First-principles data

| Compound | Symmetry | Case | expt. | Theory | Remark | Formation enthalpy [eV/atom] |
|---|---|---|---|---|---|---|
| CsCl-type potassium bromide | - | - | KBr (Fm-3m): formation enthalpy = -393.9 kJ/mol (compiled standard enthalpy) | rSCAN | - | -2.00 |
| Pb2STe | C2/m, monoclinic | ordered C2/m structure | - | SevenNet-0 (machine-learned potential) | - | -0.47 |
| MnFeCoNi5 | Pmm2, orthorhombic | - | - | DFT (PBEsol) | - | -0.07 |
| Y2Mn2N3Cl3 | P-6m2, hexagonal | - | - | DFT-LDA | doubtful: it includes the strain energy of another functional's geometry | -1.21 |
| PbTi2GeO6 | P4mm, tetragonal | - | - | MACE-MPA-0 (machine-learned potential) | - | -2.43 |
| Cu6S2HCl | C2, monoclinic | - | - | PET-OMat-S (machine-learned potential) | - | -0.13 |
| VMo2CrN4 | P-6m2, hexagonal | - | - | r2SCAN meta-GGA | doubtful: it includes the strain energy of another functional's geometry | -0.69 |
| HfWO4 | Pc, monoclinic | - | - | r2SCAN meta-GGA | doubtful: it includes the strain energy of another functional's geometry | -2.78 |
| Au4C3 | R-3m, rhombohedral | - | - | DFT-LDA | - | 1.65 |
| TiSnS4 | P3m1, trigonal | - | - | WC | doubtful: it includes the strain energy of another functional's geometry | -0.89 |
| Th3In5 | Cmcm, orthorhombic | - | - | PET-OMat-S (machine-learned potential) | - | -0.36 |
| Li2Mn3SeO8 | R-3m | - | - | PBE+U | - | -1.84 |
| Co2RhAl | Immm | - | - | DFT (PBEsol) | - | -0.29 |
| NbSnSe2Te2 | P2/m, monoclinic | - | - | rev-vdW-DF2 | - | -0.40 |
| Hf2GeSiTe8 | Pmmm | - | - | r2SCAN+rVV10 | doubtful: it includes the strain energy of another functional's geometry | -0.26 |
| Ti2SiGe3 | C2221, orthorhombic | - | - | MACE-MPA-0 (machine-learned potential) | - | -0.45 |